According to PBE+D3(BJ), ZnSe (P4/nmm) has a B_0 of 31 GPa. In experiments on ZnSe (F-43m), the bulk modulus is 62.4 GPa.

At the MS2 level, ordered W0.5Mo0.5S1.75Se0.25 (Pm, #6) ((001)-plane biaxial strain: -2.4%) shows a calculated electronic band gap of 1.13 eV.

According to optB88-vdW, Sr2ZrRuO6 (I4/m, #87) has a density of states N(E) averaged over approximately E_F ± 0.2 eV of 0.270 states/eV per atom, a degree of spin polarisation around E_F of -94.84 % and a largest local magnetic moment (spin contribution) of 1.397 Bohr magnetons.

According to PBE+U, Ag2VF5 (C2/c) has an a of 11.27 Å, a lattice parameter b of 5.719 Å, a c-axis length of 7.941 Å and an angle between the a and c axes of the conventional cell of 110.7 deg.

According to PBE+D3(BJ), SnO (Cmc21) (at 3 GPa) has an a of 4.600 Å, a lattice parameter b of 4.892 Å, a c-axis length of 11.45 Å, a mass density of 6.949 g/cm³, an avg. NN distance r_NN of 2.160 Å and a distance from oxygen to the closest atom in its first coordination shell of 2.159 Å. As measured, SnO (Cmc21) has a = 5, b = 5.72, c = 11.12 Å (diffraction, on the paper's own axes). As measured, SnO (tetragonal, P4/nmm) at ambient pressure has a density of 6.39 g/cm³.

According to PBEsol+D3(BJ), a 2D sheet of InGa5Te6 has an electron band mass of 0.32 m₀.

At the DFT (PBEsol) level, ordered BaTi0.5Zr0.5O3 (Fm-3m, #225) shows a B_0 of 171 GPa.

According to MACE-MPA-0 (machine-learned potential), CuPt-ordered Ga0.5Al0.5As has a lowest optical phonon frequency at Γ (imaginary shown as negative) of 70.55 cm⁻¹.

At the rev-vdW-DF2 level, AuN2 (Fmmm) shows a volume of 15.4 Å³ per atom.

According to DFT (PBEsol), Al3P2As (P3m1) (remark: without LO-TO splitting) has a highest phonon wavenumber at q = 0 (without LO–TO splitting) of 434 cm⁻¹.

According to DFT (PBE), a 2D sheet of tantalum disulfide (TaS2) (fixed TaSe2 cell) has a work function Φ of 5.23 eV.

At the CHGNet 0.3.0 (machine-learned potential) level, a 2D sheet of GeSSe shows a lowest optical phonon frequency at Γ (imaginary shown as negative) of 111.4 cm⁻¹.

According to PBE+D3(BJ), stannite CuZn2GaS4 (ε_[001] = -1%, uniaxial) has a calculated minimum direct band gap of 1.351 eV.

At the DFT (PBEsol) level, Ag4PdNiSn2 (Pm, #6) shows an enthalpy of formation of -0.10 eV per atom.

According to SevenNet-l3i5 (machine-learned potential), Lu3In2P5 (C2/m, #12) (remark: without LO-TO splitting) has a highest phonon wavenumber at q = 0 (without LO–TO splitting) of 286 cm⁻¹.

According to DFT (PBEsol), ordered NiGe0.5Si0.5 (P2_1/m, #11) (P = 2.5 GPa) has an a of 5.159 Å, a lattice parameter b of 3.402 Å, a c-axis length of 5.604 Å, a mass density of 7.364 g/cm³, an avg. NN distance r_NN of 2.283 Å and a distance from silicon to the closest atom in its first coordination shell of 2.256 Å.

At the BLYP level, LaYCo6Sn4 (P6/mmm, #191) shows an enthalpy of formation of -0.03 eV per atom.

At the DFT (PBE) level, In3Na5O4 (Pmm2, #25) (ε_[010] = -1%, uniaxial) shows a density of states N(E) averaged over approximately E_F ± 0.4 eV of 0.127 states/eV per atom, a strain energy of 0.229 meV per atom and a uniaxial stress σ (positive in tension) of -0.337 GPa.

According to vdW-DF-C09, CaAl2ZrO6 (R32, #155) has a harmonic mean of the directional hole effective masses of 0.979 m₀.

At the r2SCAN+rVV10 level, ordered W0.5Mo0.5PBr (P-6m2, #187) shows a density of states N(E) averaged over approximately E_F ± 0.2 eV of 1.004 states/eV per atom.

At the LDA+SOC level, ordered Ta0.5Nb0.5C (P-6m2, #187) (remark: doubtful: it includes the strain energy of another functional's geometry) shows an enthalpy of formation of -0.54 eV per atom.

At the PET-OMat-S (machine-learned potential) level, fluorite-type Al2Cu ((001)-plane biaxial strain: +1.5%) shows a volume of 16.3 Å³ per atom. As measured, unstrained Al2Cu (I4/mcm) has a volume of 14.96 Å³/atom (diffraction).

According to DFT (PBEsol), ordered Zr0.5Ti0.5Mo2N3 (P-3m1, #164) has a volume of 10.1 Å³ per atom.

At the DFT (PBEsol) level, PdNi3Ge2Si2 (Pm, #6) ((100)-plane biaxial strain: +2.4%) shows a calculated electronic band gap of 0.00 eV.